Computed values

We ran PBE on MoW [Cmmm] ((001)-plane biaxial strain: -1.2%) and found that its V/N is 15.8 Å^3/atom. We ran PBEsol on rock-salt SnSe (+0.75% axial strain in the [001] direction) and found that its V/N is 26.3 Å^3/atom. In the lab, unstrained SnSe (Fm-3m) shows a volume of 27.27 Å³/atom (diffraction). When antiperovskite SnSr3O [Pm-3m] is calculated with PBE, the V/N is 27.8 Å^3/atom. When Al3CuNiCo [Cmcm] is calculated with r²SCAN, the V/N is 12.2 Å^3/atom. When W4S3Se5 [Cm] (Cm atomic arrangement with 55% mixed pairs) is calculated with PBE+D3(BJ), the V/N is 19.0 Å^3/atom. When CdMnSe2 [P-3m1] is calculated with PBEsol (remark: not the ground state), the V/N is 20.8 Å^3/atom. We ran PBEsol on Cd5MgS6 [P31m] (+1% axial strain in the [0001] direction) and found that its V/N is 24.5 Å^3/atom. We ran EAM (force field) on AlZr [P4/mmm] (+0.8% axial strain in the [001] direction) and found that its V/N is 20.9 Å^3/atom. We ran PBE on GeSi5 [P3m1] (at 3 GPa) and found that its V/N is 20.2 Å^3/atom. We ran SevenNet-0 (machine-learned potential) on L12 Zn3Nb and found that its V/N is 15.4 Å^3/atom. In the lab, Zn3Nb (Pm-3m) shows a volume of 15.22 Å³/atom (diffraction). We ran GFN1-xTB (tight binding) on WS3 [P4/nmm] (remark: doubtful: it relaxed to a cell whose proportions differ from the given one's by over 8%) and found that its V/N is 26.9 Å^3/atom. We ran PBE on ScGaO3 [P63/mmc] (+2% biaxial strain in the (0001) plane) and found that its V/N is 11.7 Å^3/atom. We ran PET-MAD-S 1.6 (machine-learned potential) on SnCuAg2 [Pmn2_1] and found that its V/N is 17.3 Å^3/atom. When Cd6STe5 [P-4m2] is calculated with PET-MAD-S 1.6 (machine-learned potential), the V/N is 33.4 Å^3/atom. When In2TeSe [R3m] is calculated with PET-OMAD-S+D3(BJ) (machine-learned potential), the V/N is 30.0 Å^3/atom. We ran Stillinger-Weber (force field) on Zn6SeTe5 [P3m1] (+1% axial strain in the [1-100] direction) and found that its V/N is 27.5 Å^3/atom.